According to PBEsol+D3(BJ), GaAl6P7 in R3m (on the lattice of GaAl6As7) has a theoretical minimum direct band gap of 1.714 eV.
At the HSE06 level, cadmium metatitanate in No. 161 shows a theoretical minimum direct band gap of 3.943 eV. In experiments on CdTiO3 (Pnma), the band gap is 2.8 eV (powder, diffuse reflectance).
At the LDA level, MgZnTe₂ in No. 160 (+0.75% (0001) biaxial strain) shows a theoretical minimum direct band gap of 1.093 eV.
According to evGW@r2SCAN, ZnAlAsSe in No. 160 has a theoretical minimum direct band gap of 2.915 eV.